DFT results

Task: estimate the r²SCAN result for an arsenic-on-germanium substitution (As(Ge)) in chalcopyrite cadmium germanium diphosphide (space group I-42d, #122) (substitution level 1/8).
Answer: lattice parameter a 5.776 Å, c-axis length 10.87 Å, average of the 4 shortest interatomic distances from the doping site 2.416 Å and relative change in volume per atom 0.944 %

Q: What does r²SCAN give for zirconium silicon sulfide (space group P4/nmm, #129)?
A: The lattice parameter a is 3.555 Å and the c-axis length is 8.120 Å.
Experimentally, ZrSiS (P4/nmm) has a = 3.544, c = 8.055 Å (diffraction).

Task: estimate the HSE06 result for the (010) surface of Sc2MnRh3 (space group Cmmm) (19.7 Å film).
Answer: D(E) averaged from about 0.2 eV below to about 0.2 eV above E_F 0.298 states/eV per atom, spin polarisation near the Fermi level -6.60 % and maximum local spin moment 4.286 Bohr magnetons

Q: What does PBEsol+SOC give for RuCoCu2 (space group P4/mmm)?
A: The magnetic moment is 0.47 μB per atom.

Q: What does optB88-vdW give for an arsenic-on-germanium substitution (As(Ge)) (next to 1 Si and 3 Sn) in SnGe4Si (space group P3m1, #156) (substitution level 1/16)?
A: The theoretical gap between the highest occupied and lowest unoccupied levels is 0.000 eV.

Task: estimate the HSE06 result for a (10-10) surface slab of Nb4V2C3 (~9 Å thick ({11-20} of the parent hexagonal lattice), outermost Nb replaced by Ta).
Answer: magnetic moment 0.15 μB per atom

Task: estimate the PBEsol result for Cs3KAg2SbAs (space group Pm, #6).
Answer: formation energy per atom -0.37 eV atom⁻¹

Q: What does PBEsol give for the (11-20) facet of SrCoGe2 (space group R-3m, #166) (film thickness 4.0 Å)?
A: The theoretical band gap is 0.00 eV.

Q: What does PBEsol give for an indium-on-germanium substitution (In(Ge)) in NaCl-type ThGe (substitution level 1/16)?
A: The D(E) averaged from about 0.4 eV below to about 0.4 eV above E_F is 0.451 states/eV per atom.

Q: What does PBEsol give for a neutral vacancy on the barium sublattice (V(Ba)) in BaPtZn4 (space group Pmma, #51) (24-atom cell, chemical potentials of the pure elements)?
A: The defect formation energy is 2.91 eV.

Task: estimate the LDA result for a neutral scandium-on-bismuth antisite defect (Sc(Bi)) in Sc2Cu2Bi (space group P4/mbm, #127) (supercell of 30 atoms).
Answer: D(E) averaged from about 0.4 eV below to about 0.4 eV above E_F 0.715 states/eV per atom

Task: estimate the PBEsol result for the (100) facet of Mg4ZnIn5 (space group P-1, #2) (film thickness 10.1 Å).
Answer: electron work function 3.76 eV

Task: estimate the LDA result for the (110) facet of Ti3Zn2Ga (space group P4/mmm, #123) (film thickness 5.9 Å).
Answer: D(E) averaged from about 0.2 eV below to about 0.2 eV above E_F 1.274 states/eV per atom

Task: estimate the r²SCAN result for a neutral vacancy on the strontium sublattice (V(Sr)) (next to 4 Ag and 3 Ga) in Sr2AgGa (space group P21/m, #11) (32-atom cell, chemical potentials of the pure elements).
Answer: defect formation energy 1.96 eV

Task: estimate the r²SCAN result for Hf6In2N (space group Fm-3m, #225).
Answer: formation energy per atom -0.56 eV atom⁻¹

Q: What does r²SCAN give for a (0001) surface slab of MgFe6Ge4 (slab thickness of about 13 Å, indexed in the ordered cell, Ge atoms nearest the surface replaced with Pb) (remark: doubtful)?
A: The electron work function is 4.21 eV.

Q: What does PBEsol+DMFT give for the (100) facet of Fe2Pd3Ni (space group C2/m, #12) (film thickness 7.9 Å)?
A: The largest local d moment surviving at long times in the paramagnet is 2.957 Bohr magnetons and the instantaneous d-shell moment (maximum over sites) is 3.044 Bohr magnetons.

Task: estimate the PET-OMat-S (machine-learned potential) result for Sn substituting for Cr in C40 CrSi2 (space group P6222) (1 in 9).
Answer: substitution energy 6.79 eV

Q: What does SevenNet-0 (machine-learned potential) give for V2PdAu5 (space group I4/mmm, #139)?
A: The θ_D from the mean sound velocity is 148.5 K.

Q: What does SevenNet-l3i5 (machine-learned potential) give for a manganese-on-niobium substitution (Mn(Nb)) in rock-salt columbium carbide (substitution level 1/16)?
A: The substitution energy is 2.38 eV.

Task: estimate the rVV10 result for an isolated sheet of AsS2 (space group C2, #5) (layer count 3).
Answer: orientationally averaged effective hole mass (harmonic average) 0.408 m_e

Q: What does rSCAN give for the (100) facet of Hg3SeTe2 (space group I-4m2, #119) (film thickness 9.1 Å)?
A: The conduction band minimum below the vacuum level is 4.48 eV.

Q: What does r2SCAN+SOC give for the (100) facet of Zr5TiC6 (space group C2/m, #12) (film thickness 6.9 Å)?
A: The D(E) averaged from about 0.2 eV below to about 0.2 eV above E_F is 0.152 states/eV per atom.

Q: What does r²SCAN give for a tungsten-on-germanium substitution (W(Ge)) in Ge2N2O (space group Cm, #8) (substitution level 1/12) (remark: doubtful: two programs disagree under PBEsol)?
A: The maximum local spin moment is 0.836 Bohr magnetons.